Task: estimate the DFT (PBEsol) result for Co5Ge2Si3 [P4/mmm].
Answer: cell length a 2.750 Å, lattice parameter c 14.61 Å, calculated density 7.879 g/cm^3 and mean distance to the closest neighbouring atom 2.396 Å

Task: estimate the DFT (PBEsol) result for Fe2AlO4 spinel [Fd-3m] (-1.5% biaxial strain in the (111) plane).
Answer: cell length a 8.218 Å, calculated density 4.853 g/cm^3, mean distance to the closest neighbouring atom 1.858 Å, shortest center-to-vertex distance in the O coordination polyhedron 1.779 Å, largest O–ligand distance in the first coordination shell 1.786 Å and lattice strain Δd/d0 of the (111) planes 1.512 %
When unstrained Fe2AlO4 (Fd-3m) is measured, a = 8.31 Å (powder XRD).

Q: What does PBE+U give for Cu2Cr3SbO8 [R-3m]?
A: The cell length a is 6.077 Å and the lattice parameter c is 15.15 Å.

Task: estimate the rVV10 result for alpha-SnO [P4/nmm].
Answer: cell length a 3.890 Å, calculated density 5.976 g/cm^3 and mean distance to the closest neighbouring atom 2.267 Å
In experiments on it, a = 3.81, c = 4.82 Å (B10 type) and the density is 6.45 g/cm³ (tP4).

Task: estimate the DFT (PBEsol) result for InN2Sc [Pm, no. 6] (+1.5% [100] uniaxial strain).
Answer: cell length a 5.685 Å, unit-cell parameter b 3.230 Å, lattice parameter c 7.832 Å, calculated density 6.505 g/cm^3, mean distance to the closest neighbouring atom 2.257 Å and shortest center-to-vertex distance in the N coordination polyhedron 2.225 Å

Q: What does DFT (r2SCAN) give for HfN4Ti2Zr [C2/m, no. 12]?
A: The cell length a is 10.27 Å, the unit-cell parameter b is 3.126 Å, the lattice parameter c is 5.416 Å, the calculated density is 8.177 g/cm^3, the mean distance to the closest neighbouring atom is 2.176 Å and the lattice angle β of the conventional cell is 100.1 degrees.

Q: What does DFT (PBEsol) give for MgO2Zn [Cm, no. 8] (+2% biaxial strain parallel to (010))?
A: The cell length a is 17.20 Å, the unit-cell parameter b is 3.202 Å, the lattice parameter c is 5.263 Å, the calculated density is 4.184 g/cm^3, the mean distance to the closest neighbouring atom is 1.981 Å and the shortest center-to-vertex distance in the O coordination polyhedron is 1.971 Å.

Task: estimate the DFT (PBE) result for Zn2Cd2SeTe3 [R3m] (-3.6% biaxial strain in the (0001) plane).
Answer: cell length a 4.291 Å, lattice parameter c 44.79 Å, calculated density 5.700 g/cm^3, mean distance to the closest neighbouring atom 2.624 Å, shortest center-to-vertex distance in the Cd coordination polyhedron 2.664 Å and largest Cd–ligand distance in the first coordination shell 2.850 Å

Task: estimate the DFT (r2SCAN) result for potassium tetrafluoroargentate(II) [I4/mmm, no. 139] (+0.75% biaxial strain parallel to (110)).
Answer: cell length a 4.252 Å, lattice parameter c 13.55 Å, calculated density 3.552 g/cm^3, mean distance to the closest neighbouring atom 2.285 Å, shortest center-to-vertex distance in the F coordination polyhedron 2.126 Å and largest F–ligand distance in the first coordination shell 2.249 Å

Task: estimate the DFT (PBE) result for Pb2BiPS6 [C2/m].
Answer: cell length a 11.48 Å, unit-cell parameter b 6.842 Å, lattice parameter c 7.072 Å, calculated density 5.936 g/cm^3, mean distance to the closest neighbouring atom 2.472 Å and lattice angle β of the conventional cell 121.5 degrees

Task: estimate the rVV10 result for C2Ge3Si [P3m1, no. 156] (pressure: 1 GPa).
Answer: cell length a 3.136 Å, lattice parameter c 11.13 Å, calculated density 4.731 g/cm^3, mean distance to the closest neighbouring atom 2.041 Å, shortest center-to-vertex distance in the Ge coordination polyhedron 1.941 Å and largest Ge–ligand distance in the first coordination shell 2.523 Å

Task: estimate the DFT (PBE) result for B4CrRe11 [Amm2, no. 38].
Answer: cell length a 14.54 Å, unit-cell parameter b 2.904 Å and lattice parameter c 9.358 Å

Task: estimate the DFT (r2SCAN) result for K2O6SbTa [P4/mmm, no. 123] (+3% [110] uniaxial strain).
Answer: cell length a 4.025 Å, lattice parameter c 7.909 Å, calculated density 6.185 g/cm^3, mean distance to the closest neighbouring atom 2.153 Å, shortest center-to-vertex distance in the O coordination polyhedron 1.972 Å and largest O–ligand distance in the first coordination shell 2.013 Å

Task: estimate the PBE+D3(BJ) result for SSeTi [P-3m1, no. 164] (+0.8% [11-20] uniaxial strain).
Answer: cell length a 3.414 Å, lattice parameter c 11.38 Å, calculated density 4.572 g/cm^3, mean distance to the closest neighbouring atom 2.474 Å, shortest center-to-vertex distance in the Se coordination polyhedron 2.527 Å and largest Se–ligand distance in the first coordination shell 2.533 Å

Task: estimate the DFT (PBE) result for NaLiSc2Se4 [P4/mmm].
Answer: cell length a 5.616 Å, lattice parameter c 5.388 Å, calculated density 4.257 g/cm^3 and mean distance to the closest neighbouring atom 2.694 Å

Task: estimate the DFT (PBEsol) result for MgZn3O4 [R3m] (+3% uniaxial strain along [1-100]).
Answer: cell length a 3.291 Å, lattice parameter c 31.29 Å, calculated density 4.944 g/cm^3, mean distance to the closest neighbouring atom 1.976 Å, shortest center-to-vertex distance in the Mg coordination polyhedron 1.970 Å and largest Mg–ligand distance in the first coordination shell 1.980 Å

Q: What does DFT (PBEsol) give for PbSeTeZn [Fmmm, no. 69] (pressure: 4 GPa)?
A: The cell length a is 7.293 Å, the unit-cell parameter b is 8.999 Å, the lattice parameter c is 11.31 Å, the calculated density is 8.572 g/cm^3, the mean distance to the closest neighbouring atom is 2.859 Å and the shortest center-to-vertex distance in the Pb coordination polyhedron is 2.820 Å.

Task: estimate the DFT (r2SCAN) result for AsNb2P [Pc, no. 7].
Answer: cell length a 4.807 Å, unit-cell parameter b 4.807 Å, lattice parameter c 6.276 Å, calculated density 7.230 g/cm^3, mean distance to the closest neighbouring atom 2.565 Å and lattice angle β of the conventional cell 112.5 degrees

Task: estimate the DFT (PBEsol) result for Mg3Se4Zn [R-3m, no. 166].
Answer: cell length a 3.823 Å, lattice parameter c 37.45 Å, calculated density 4.772 g/cm^3, mean distance to the closest neighbouring atom 2.692 Å, shortest center-to-vertex distance in the Zn coordination polyhedron 2.657 Å and largest Zn–ligand distance in the first coordination shell 2.657 Å

Q: What does PBE+D3(BJ) give for ReS8Sn2W [P3m1, no. 156]?
A: The cell length a is 3.388 Å, the lattice parameter c is 23.66 Å, the calculated density is 6.099 g/cm^3 and the mean distance to the closest neighbouring atom is 2.497 Å.

Task: estimate the DFT (PBEsol) result for Sr2HfTiO6 [P4/mmm] (at 12 GPa).
Answer: cell length a 5.545 Å, lattice parameter c 3.954 Å, calculated density 6.798 g/cm^3, mean distance to the closest neighbouring atom 2.098 Å, shortest center-to-vertex distance in the Sr coordination polyhedron 2.772 Å and largest Sr–ligand distance in the first coordination shell 2.785 Å

Q: What does DFT (PBE) give for rocksalt magnesium sulfide [Fm-3m, no. 225] (pressure: 2.5 GPa)?
A: The cell length a is 5.169 Å, the calculated density is 2.711 g/cm^3, the mean distance to the closest neighbouring atom is 2.585 Å, the shortest center-to-vertex distance in the Mg coordination polyhedron is 2.585 Å, the largest Mg–ligand distance in the first coordination shell is 2.585 Å and the (V − V0)/V0 is -3.091 %.
When MgS (cF8, Fm-3m) at ambient pressure is measured, a = 5.19 Å. When MgS (cubic, Fm-3m) at ambient pressure is measured, the density is 2.68 g/cm³ (298 K).

Q: What does DFT (PBE) give for IrNiO6Sr2 [I4/m, no. 87]?
A: The cell length a is 5.554 Å, the lattice parameter c is 8.031 Å, the calculated density is 7.001 g/cm^3 and the mean distance to the closest neighbouring atom is 2.088 Å.

Q: What does DFT (r2SCAN) give for HfMo2N4Zr [Pmm2, no. 25]?
A: The cell length a is 2.996 Å, the unit-cell parameter b is 5.566 Å, the lattice parameter c is 5.207 Å, the calculated density is 9.898 g/cm^3, the mean distance to the closest neighbouring atom is 2.208 Å and the shortest center-to-vertex distance in the N coordination polyhedron is 2.196 Å.